First-principles data

## galena (lead sulfide)
DFT-LDA results
remark: doubtful
Hill-averaged shear modulus G_H: 36.69 GPa
isotropic Young's modulus in the Voigt–Reuss–Hill (VRH) scheme: 92.91 GPa
elastic tensor component C11: 163.4 GPa
elastic tensor component C12: 17.66 GPa
elastic tensor component C44: 22.29 GPa
isotropic Poisson ratio (VRH): 0.266
measured: shear modulus 33 GPa (cubic, polycrystal, 293 K, isotropic average from single-crystal data), Young's modulus 70.2 GPa (rock salt, ultrasonic sound velocity), C11 127 GPa (galena, single crystal, 298 K), C12 29.8 GPa (300 K), C44 23 GPa (300 K), Poisson's ratio 0.27 (cubic, polycrystal, 293 K)

## Zr₃GeO₈ (P2/m, monoclinic)
SevenNet-l3i5 (machine-learned potential) results
Hill-averaged shear modulus G_H: 87.49 GPa
isotropic Young's modulus in the Voigt–Reuss–Hill (VRH) scheme: 228.8 GPa
highest Gamma-point phonon wavenumber of the calculated cell: 742.8 1/cm